First-principles data

Compound	Symmetry	Case	Method	Remark	Result	lab value
MnP-type nickel monosilicide	Pnma	-3% isotropic strain within the (001) plane	PBEsol	-	density of states within about 0.2 eV of the Fermi energy 0.311 states/eV per atom	-
ordered AlP0.5As0.5	Cm	-	PW91	-	ΔH_f -0.6 eV atom⁻¹	-
MnNiF4	Cmmm	-	PBE+U	-	maximum spin magnetic moment on a single atom 4.686 Bohr magnetons	-
tetragonal chromium monoboride	-	strained +4.5% in shear between [110] and [001]	r2SCAN	-	average nearest-neighbor distance ⟨d_NN⟩ 1.942 angstrom; distance from boron to the closest atom in its first coordination shell 1.756 angstrom; longest center-to-vertex distance in the B coordination polyhedron 1.790 angstrom	-
Ti4Rh5Ni	P4/mmm	-	optB88-vdW	doubtful	maximum spin magnetic moment on a single atom 0.001 Bohr magnetons	-
ordered ScGa0.5Al0.5O3	P-6m2	-	PBEsol	-	hole effective mass (harmonic mean over directions) 1.132 m₀	-
Ta2Ag	Cmmm	cell parameters taken from Mo2Ag	r2SCAN	-	density of states within about 0.2 eV of the Fermi energy 0.707 states/eV per atom	-
B1-molybdenum mononitride	Fm-3m	-	PET-OMat-S (machine-learned potential)	doubtful: the cell is unstable against strain in DFT	isotropic shear modulus μ (Hill approximation) 63.08 GPa; modulus of elasticity (Hill average) 176.9 GPa; single-crystal elastic constant C11 511.3 GPa; single-crystal elastic constant C12 195.2 GPa; single-crystal elastic constant C44 30.29 GPa; ν_H 0.402	MoN (P63mc): shear modulus = 190 GPa (ultrasonic sound velocities)
ordered W0.75Mo0.25O3	I4mm	+0.75% isotropic strain within the (100) plane	PBEsol	-	ΔE vs. the undeformed cell 1.866 meV/atom; average in-plane normal stress (+ tensile, − compressive) 3.189 GPa	-
HfTiNi2Sn2	Pmn21	+1.5% biaxial strain in the (100) plane	PBE	-	ΔE vs. the undeformed cell 5.967 meV/atom; average in-plane normal stress (+ tensile, − compressive) 3.373 GPa	-
WNbSb2	P-6m2	-	MACE-MPA-0 (machine-learned potential)	doubtful: it relaxed to a cell whose proportions differ from the given one's by over 8%	bulk elastic modulus 150 GPa	-
MnPtCoPd	P4mm	cell parameters taken from MnFeCoPd	r2SCAN	-	net magnetic moment μ 1.7 μ_B/atom	-
ordered Ga0.5Al0.5Bi	P-4m2	-	PBE	-	V/N 33 Å³/atom	-
ordered Nb0.5Ta0.5N	P-6m2	-1.5% isotropic strain within the (0001) plane	PBEsol	doubtful	density of states within about 0.4 eV of the Fermi energy 0.178 states/eV per atom	-
CdSiN2	R3m	-	PBE+D3(BJ)	-	density 5.733 g/cm³; average nearest-neighbor distance ⟨d_NN⟩ 1.834 angstrom; a-axis lattice constant 3.133 angstrom; unit cell dimension c 17.22 angstrom; ⟨d_NN⟩ (Cd site, 4-fold coordination) 2.193 angstrom	-
HfSSe	P3m1	-1% axial strain in the [11-20] direction	PBE+D3(BJ)	-	lowest zone-center optical phonon frequency (negative if imaginary) 110.8 cm-1	-
ordered W0.5Mo0.5N	Pmma	+2% axial strain in the [010] direction	r2SCAN	-	density of states within about 0.2 eV of the Fermi energy 0.399 states/eV per atom; ΔE vs. the undeformed cell 6.115 meV/atom; stress along the uniaxial loading direction (positive for tension) 9.790 GPa	-
6H-silicon carbide	-	relaxed from P63mc	PBE	-	calculated lowest direct bandgap 3.124 eV	SiC (3C, F-43m): smallest direct gap = 6.0 eV (298 K)
YLiSi	P-62m	-1.2% isotropic strain within the (0001) plane	PBEsol	-	V/N 19 Å³/atom	-
LaYAl2O6	I-42m	-	PBE	-	calculated energy gap 3.6 eV	-
CoNiSi4	R-3m	-0.8% isotropic strain within the (11-20) plane	PET-OMAD-S (machine-learned potential)	-	V/N 13 Å³/atom	-
SnGe4Si	P3m1	-0.75% isotropic strain within the (11-20) plane	PBE	-	lowest zone-center optical phonon frequency (negative if imaginary) 44.84 cm-1	-
VNbC2	R-3m	-	LDA	-	density of states within about 0.4 eV of the Fermi energy 0.467 states/eV per atom	-
Nd2SbO2	I4/mmm	+2% isotropic strain within the (110) plane	PBE	doubtful: the cell may not be fully relaxed	V/N 22 Å³/atom	-
VSn2NbTe8	P2/m	-	PBE+D3(BJ)	-	density of states within about 0.4 eV of the Fermi energy 0.676 states/eV per atom; spin polarisation of the electronic states near the Fermi level 20.29 %; maximum spin magnetic moment on a single atom 1.722 Bohr magnetons	-
Mo2CB	R-3m	-	LDA	-	ΔH_f -0.1 eV atom⁻¹	-
ScInGaN3	P3m1	-	PBEsol	without LO-TO splitting	highest phonon wavenumber at q = 0 (without LO–TO splitting) 617 cm-1	-
BaSrTiSnO6	Pmmm	at 5 GPa	rigid-ion Morse (force field)	-	V/N 13 Å³/atom	-
ZrNbN2	P3m1	-	PBE	doubtful: it includes the strain energy of another functional's geometry	ΔH_f -1.0 eV atom⁻¹	-
ordered Sn0.2Si0.8	R3m	-0.75% isotropic strain within the (0001) plane	r2SCAN	-	V/N 23 Å³/atom	-
zirconium(IV) sulfide (ZrS2)	-	sheet, uniaxially strained in-plane by +4.8%, normal to a shortest lattice vector, remaining dimensions unchanged	GFN1-xTB (tight binding)	-	ΔE vs. the undeformed cell 14.17 meV/atom; 2D uniaxial stress σ (positive in tension) 2.210 N/m	-
MoSeTe	-	sheet	PBEsol	-	calculated lowest direct bandgap 1.399 eV	-